DFT results

compound & symmetry & system & method & result & measured \\
\hline
CsMnI3 & P63/mmc & - & GGA-PBEsol & maximum local spin moment 4.331 μB & ordered moment 3.7 μB (powder, for Mn, neutron diffraction) \\
ZnCdGa4O8 & F-43m & -3% biaxial strain in the (001) plane & GGA-PBEsol & E_strained − E_unstrained 12.05 meV atom⁻¹; mean in-plane stress σ_∥ (positive = tensile) -5.818 GPa & - \\
TiNbAl6 & Cmmm & -1.5% uniaxial strain along [100] & PET-OMat-S (machine-learned potential) & lowest optical-branch frequency at the BZ center (negative for an imaginary mode) 148.8 cm-1 & - \\
TiO2 & Fm-3m & on the lattice of HfO2 & LAK & calculated E_g 1.41 eV & unstrained TiO2 (phase not stated): band gap 3.03 eV (0 K, direct) \\